First-principles data

YIn₂Sc₄N₇ [R3m, no. 160] by r2SCAN+D3(BJ)-ATM => volume 12 Å³ per atom
NiAs-type SnIr, +1.5% biaxial strain in the (11-20) plane by SOGGA (remark: without LO-TO splitting) => top optical phonon 180 cm⁻¹
SnZnCl₆ [R3̄, no. 148] by PBEsol => energy of formation -1.0 eV per atom
Au₂RhSc [P4/mmm, no. 123] by PBEsol+SOC (remark: doubtful) => mean Fermi velocity 4.298 10⁵ m/s
YBaTe₂F [P4/mmm, no. 123] by PBEsol => volume 31 Å³ per atom
CuZr₂Hf [P4/mmm, no. 123] by optB88-vdW (remark: without LO-TO splitting) => top optical phonon 177 cm⁻¹
Mg₂SiO₄ (magnesium orthosilicate) [P3̄m1, no. 164], +3% biaxial strain in the (0001) plane by PET-OMAD-S (machine-learned potential) => volume 11 Å³ per atom [measured: unstrained Mg2SiO4 (Pnma): volume = 10.34 Å³/atom (diffraction)]
PtIrNiMn [Pmmm, no. 47] by PBEsol => net moment 0.9 μB per atom
RbHS [P21/m], +1.5% biaxial strain in the (010) plane, other dimensions held by r2SCAN => lowest optical phonon at the zone centre (negative if imaginary) 36.05 cm⁻¹, mean electronic relative permittivity 2.608, long-wavelength refractive index (mean over directions) 1.615
TlLi₂As [Fm3̄m, no. 225] by MACE-MPA-0 (machine-learned potential) => lowest optical phonon at the zone centre (negative if imaginary) 66.78 cm⁻¹
SnSi₉ [Imm2, no. 44], on the lattice of GeSi9 by HSE06 => calculated band gap 0.7 eV
Ga₃AsSb₂ [P3m1, no. 156] by rSCAN => calculated band gap 0.0 eV
InSiS₃ [P3̄1m, no. 162], +1% biaxial strain in the (0001) plane by PET-MAD-S 1.6+D3(BJ) (machine-learned potential) => lowest optical phonon at the zone centre (negative if imaginary) 58.72 cm⁻¹
Bi3AlTe6 [R3m] by HSE06+D3(BJ) => calculated band gap 0.4 eV
Bi₂Pt₂Pd [R3̄m, no. 166], +2% biaxial strain in the (0001) plane, other dimensions held by HSE06 => lowest optical phonon at the zone centre (negative if imaginary) 62.85 cm⁻¹
ZrTi₂S₄Se₂ [P3m1, no. 156] by r2SCAN+D3(BJ) (remark: doubtful: the gap is so narrow that the bands may be crossed or inverted) => calculated smallest direct gap 0.199 eV